Formula, Space group, Case, Theory, Remark, Result, lab value
NaTiCl3, Fddd, -, r²SCAN+U+rVV10, -, total magnetic moment per atom 0.00 μB/atom, -
Th3Co3Sb4, I-43d, -, PBEsol+DMFT at 600 K with a fixed double counting, -, "spectral weight on magnetic ions normalised to the total at the poorer edge of the DMFT energy gap, assigned 0 if there is no gap or a broad band sets it 0.0 %", -
Mg2V2O7, P-31m, -, DFT-r2SCAN, -, shear modulus G 42 GPa; E-modulus 111 GPa, -
Li3PS4, P-43m, -, DFT-HSE06, -, calculated band gap Eg 4.16 eV, -
SrIBr, Pnma, -, DFT-r2SCAN, -, volume per atom 33.9 Å3/atom, -
Cu3TeS3Br, R3m, -, r²SCAN+rVV10, -, shear modulus G 15 GPa; E-modulus 41 GPa, -
tetragonal SrTiO3, -, -, "r²SCAN, harmonic", -, "lowest optical phonon frequency ω_opt(Γ) in r2SCAN (< 0 if imaginary) -86 cm-1; highest zone-centre mode frequency from r²SCAN, neglecting LO–TO splitting 835 cm-1; lowest wavenumber of the cell-doubling phonons calculated with r2SCAN (negative if imaginary) 66 cm-1; largest imaginary phonon frequency (r2SCAN, given as negative, 0 if none) -86 cm-1; highest frequency in the r²SCAN phonon dispersion 835 cm-1", "SrTiO3 (cubic perovskite, Pm-3m): highest zone-centre phonon = 546.1 cm⁻¹ (single crystal, 300 K, FTIR reflectivity)"
ThMn2SnC, Cmcm, -, DFT-r2SCAN, -, mass per unit volume 8.55 g/cm3; E_hull (compound itself excluded from the hull) 14 meV per atom; energy of cohesion 4.97 eV/atom; Fermi-level density of states 0.14 per eV per atom, -
CrVO4-III, -, -, G0W0 from HSE06, -, minimum spin-conserving direct band gap (HSE06+G0W0) 4.44 eV; splitting between majority- and minority-spin conduction band edges in HSE06-based G0W0 0.00 eV; bandgap from single-shot GW on top of HSE06 4.18 eV; splitting between majority- and minority-spin valence band edges in HSE06-based G0W0 0.00 eV, "optical gap = 2.62 eV (from a Tauc plot for direct transitions, at room temperature, by optical absorption, on a pressed polycrystalline pellet)"
LiRuSn4, I4/mcm, -, DFT-r2SCAN, -, mass per unit volume 7.80 g/cm3; energy of cohesion 3.71 eV/atom; Fermi-level density of states 0.37 per eV per atom, -
PbIF7, P-42_1m, -, DFT-PBE, -, volume per atom 19.6 Å3/atom, -
Sr2CrRuO6, P4/mcc, -, r²SCAN+U, -, mass per unit volume 5.98 g/cm3; E_hull (compound itself excluded from the hull) 26 meV per atom, -
Ca3As4, Ibam, -, DFT-r2SCAN, -, total magnetic moment per atom 0.00 μB/atom, -
TiNBr, Pmmn, -, DFT-PBE, -, calculated band gap Eg 0.60 eV, -
Ba2ReTcO6, Fm-3m, -, DFT-HSE06, -, calculated band gap Eg 1.85 eV, -
FeMo3O6, Pc, -, r²SCAN+U, the magnetic order is undecided, total magnetic moment per atom 0.00 μB/atom, -
LaLu2O4I, Cmcm, -, DFT-PBE, -, total magnetic moment per atom 0.00 μB/atom, -
CsCu3S2, P-3m1, -, r²SCAN+rVV10, -, calculated band gap Eg 1.64 eV, -
NiMnFeCl6, Pnn2, -, DFT-r2SCAN, -, maximum on-site magnetic moment 4.37 μB; μ_0M_s 0.00 T; magnetic energy difference ΔE = E_other − EFM (lowest-energy other order) -62 meV per magnetic atom, -
Nb7O12, R-3, -, DFT-r2SCAN, -, volume per atom 12.9 Å3/atom, -
ScIrSi, P213, -, DFT-PBE, -, formation energy per atom -0.84 eV/atom, -
NaB3O5, P2_1, no spin, r²SCAN+rVV10, -, mass per unit volume 2.65 g/cm3; energy of cohesion 6.37 eV/atom, "(Na2O)0.25(B2O3)0.75 (alloy, amorphous): density = 2.266 g/cm³ (annealed glass, batch composition, Archimedes in kerosene)"
Ce3Ga2, P42/mnm, -, DFT-PBE, -, maximum on-site magnetic moment 0.76 μB; μ_0M_s 0.22 T; Fermi-level spin polarization magnitude 32 %; magnetic energy difference ΔE = E_other − EFM (lowest-energy other order) 9 meV per magnetic atom, -
InCrF5, P-1, -, r²SCAN+U+rVV10, the magnetic order is undecided, maximum on-site magnetic moment 3.03 μB; μ_0M_s 0.00 T; magnetic energy difference ΔE = E_other − EFM (lowest-energy other order) 0.0 meV per magnetic atom, -